First-principles data

| Formula | Symmetry | Functional | Result | measured |
|---|---|---|---|---|
| tetragonal BaZn₂GaP | I4mm | r2SCAN | reflectance (450 nm) 49 %; reflectance (550 nm) 51 %; reflectance (633 nm) 47 %; reflectance (650 nm) 46 % | - |
| orthorhombic TlCeAgS₃ | Cmcm | r2SCAN+rVV10 | distance to the next valence band 0.07 eV | - |
| Y3Zn11 | Immm | r2SCAN | energy of formation -0.38 eV per atom | - |
| orthorhombic Sr₂CoFeO₆ | Cmmm | r2SCAN+U | field gradient Vzz (Sr) -1.34 ×10²¹ V/m²; field gradient's asymmetry (Sr) 0.36; quadrupole coupling size (Sr) 9.88 MHz; highest NQR line (Sr) 1.63 MHz; field gradient Vzz (Co) 12.3 ×10²¹ V/m²; field gradient's asymmetry (Co) 0.09 | - |
| monoclinic Na₃SiS₃ | P2₁/c | r2SCAN shifted to the HSE06 gap | refractive index at 589 nm (at 48° from a) 2.03; refractive index at 589 nm (at 20° from c) 2.11; refractive index at 589 nm (along b) 2.12 | - |
| NaCl-type DySb | - | r2SCAN+rVV10 | volume 29.2 Å³ per atom | volume 29.12 Å³/atom (diffraction) |
| W3Pt11 | Amm2 | r2SCAN | shear modulus 97.3 GPa; Young's modulus 263 GPa; Poisson ratio 0.35; density 21 g/cm³; hydrostatic bulk modulus 299 GPa; universal anisotropy index 0.55 | - |
| Pb3I4Br2 | R-3m | r2SCAN+rVV10 | electrons per atom (filled shells, Pb 6s) 2.0; band centre from the valence band top (filled shells, Pb 6s) -6.83 eV; electrons per atom (filled shells, Pb 6p) 1.5; electrons per atom (filled shells, I 5p) 5.3; band centre from the valence band top (filled shells, I 5p) -1.45 eV; electrons per atom (filled shells, Br 4p) 5.4 | - |
| orthorhombic Tl₂Sr₃O₆ | Pbam | r2SCAN | energy above hull 5 meV/atom; cohesive energy 4.45 eV/atom; density 7.24 g/cm³; formation energy with spin-orbit coupling -2.015 eV/atom | - |
| monoclinic KAgCu₂Te₂ | C2/m | r2SCAN+rVV10 | nearest neighbours (Cu–Cu) 2.54 Å; nearest neighbours (Cu–Te) 2.59 Å; nearest neighbours (Ag–Cu) 2.68 Å; nearest neighbours (K–Te) 3.53 Å | - |
| rhombohedral KAcO₂ | R3̄m | HSE06 | calculated band gap 4.54 eV | - |
| tetragonal BaCuAs | I4₁md | r2SCAN + SOC | valence spin splitting 1 meV; conduction spin splitting 0.00 meV; conduction spin splitting coefficient α 0.16 eV Å | - |
| rhombohedral Cs₄ErY₃Se₈ | R3̄m | r2SCAN+rVV10 shifted to the HSE06 gap | refractive index at 589 nm (across c) 2.44; refractive index at 589 nm (along c) 2.36 | - |
| Sr2GaTaO6 | I4/m | r2SCAN | mean Bader charge (Sr) 1.63 e; mean Bader charge (Ga) 2.04 e; mean Bader charge (Ta) 2.98 e; mean Bader charge (O) -1.38 e | - |
| trigonal Hf₂TiC₃ | P3̄m1 | r2SCAN | mean Bader charge (Hf) 2.04 e; mean Bader charge (Ti) 1.81 e; mean Bader charge (C) -1.97 e | - |
| tetragonal Ta₆MnRu | I4/mmm | r2SCAN | electrons per atom (filled shells, Ta 5d) 4.0; band centre from the Fermi level (filled shells, Ta 5d) -2.29 eV; electrons per atom (filled shells, Mn 3d) 6.0; band centre from the Fermi level (filled shells, Mn 3d) -1.65 eV; electrons per atom (filled shells, Ru 4d) 7.3; band centre from the Fermi level (filled shells, Ru 4d) -3.35 eV | - |
| MgNiP | P-62m | r2SCAN | colour CIELAB (L*) 68; colour CIELAB (a*) -8; colour CIELAB (b*) -4; colour CIELAB (C*) 9 | - |
| hexagonal Zr₂Co₁₂P₇ | P6̄ | r2SCAN | resistivity times mean free path along worst axis 102 ×10⁻¹⁶ Ω m²; spin polarisation of current 48 % | - |
| orthorhombic PdAl₆ | Cmcm | r2SCAN | absorption of a small sphere in water (400 to 700 nm) 7.0 μm²/μm³; absorption of a small sphere in water (700 to 1350 nm) 1.6 μm²/μm³ | - |
| Sc4PdAg2Ga | R-3m | r2SCAN | volume 19.1 Å³ per atom | - |
| cubic Y₂CuGa | Fm3̄m | r2SCAN | plasma frequency 3.14 eV; rms Fermi velocity 3.73 ×10⁵ m/s; resistivity times mean free path 19.8 ×10⁻¹⁶ Ω m² | - |
| tetragonal CaGeAs | P4/nmm | r2SCAN | quadrupole coupling size (Ge) 68.8 MHz; highest NQR line (Ge) 11.5 MHz; field gradient Vzz (As) 15.8 ×10²¹ V/m²; field gradient's asymmetry (As) 0.00; quadrupole coupling size (As) 119 MHz; highest NQR line (As) 59.3 MHz | - |
| hexagonal Zr₅FeSb₃ | P6₃/mcm | r2SCAN | electrons per atom (filled shells, Zr 4d) 3.3; band centre from the Fermi level (filled shells, Zr 4d) -1.99 eV; electrons per atom (filled shells, Fe 3d) 6.7; band centre from the Fermi level (filled shells, Fe 3d) -2.23 eV; electrons per atom (filled shells, Sb 5s) 1.5; band centre from the Fermi level (filled shells, Sb 5s) -10.30 eV | - |
| orthorhombic Ba₂PdZrSe₅ | Cmc2₁ | r2SCAN+rVV10 | states at the Fermi level 0.36 per eV per atom | - |
| NiZn4 | I4/m | r2SCAN | absorption of a small sphere in water (400 to 700 nm) 12 μm²/μm³; absorption of a small sphere in water (700 to 1350 nm) 4.1 μm²/μm³ | - |
| 6H-perovskite Ba₃NiIr₂O₉ | - | r2SCAN+U | electrons per atom (filled shells, O 2p) 5.0; band centre from the Fermi level (filled shells, O 2p) -3.69 eV | - |
| monoclinic Ba₂GeO₄ | P2₁/m | r2SCAN | energy above hull 72 meV/atom; cohesive energy 5.41 eV/atom; density 5.41 g/cm³ | Ba2GeO4 (orthorhombic, Pnma): density 5.71 g/cm³ |
| monoclinic Tl₂HgNp₃O₁₂ | C2/m | r2SCAN | other spins edge below the valence band top 0.36 eV; other spins edge above the conduction band bottom 0.01 eV | - |
| orthorhombic La₂MnInS₅ | Cmc2₁ | r2SCAN | nearest neighbours (Mn–S) 2.35 Å; nearest neighbours (In–S) 2.75 Å; nearest neighbours (La–S) 2.93 Å | - |
| monoclinic ordered La₃SbTe₁.₅Se₀.₅ | C2/m | r2SCAN+rVV10 | electrons per atom (filled shells, Se 4p) 4.5; band centre from the Fermi level (filled shells, Se 4p) -4.44 eV | - |
| tetragonal Pd₆CuAu | P4/mmm | HSE06 | calculated band gap 0.00 eV | - |
| trigonal EuTc₂O₈ | P3̄m1 | r2SCAN+rVV10 | absorption of a small sphere in water (400 to 700 nm) 2.5 μm²/μm³; absorption of a small sphere in water (700 to 1350 nm) 5.2 μm²/μm³ | - |